DFT results

We ran vdW-DF2 on CoLi3MnNiO6 (C2, No. 5) (remark: without LO-TO splitting) and found that its highest zone-center phonon frequency is 551 cm⁻¹.
We ran r2SCAN+rVV10 on NaH3Se2O6 (sodium trihydrogen selenite) (P21/c, No. 14) and found that its volume is 11.4 Å³ per atom.
We ran revPBE on spinel LiO4Ti2 and found that its formation energy is -2.71 eV per atom.
When AlAs (aluminum arsenide) is calculated with PBE0, the theoretical least direct gap is 3.49 eV. When it is measured, the smallest direct gap is 2.95 eV (zincblende, 300 K).
When FeGeH6O6 (P1, No. 1) is calculated with B3LYP, the formation energy is -1.26 eV per atom.
When Ni2MnIn (Fm-3m) is calculated with optB86b-vdW, the formation energy is -0.09 eV per atom. As measured, Ni2MnIn (Fm-3m) has a formation enthalpy of -98 kJ/mol (give or take 0.021, by direct reaction calorimetry).
We ran r2SCAN0 on MnPd (Pm-3m) and found that its formation energy is -0.75 eV per atom.
We ran r2SCAN0 on YAlO3 (yttrium orthoaluminate) (Pnma, No. 62) and found that its lattice constant a is 5.295 Å, its lattice constant b is 7.332 Å and its lattice constant c is 5.152 Å. Experimentally, it has a = 5.32 Å (powder XRD, on the paper's own axes).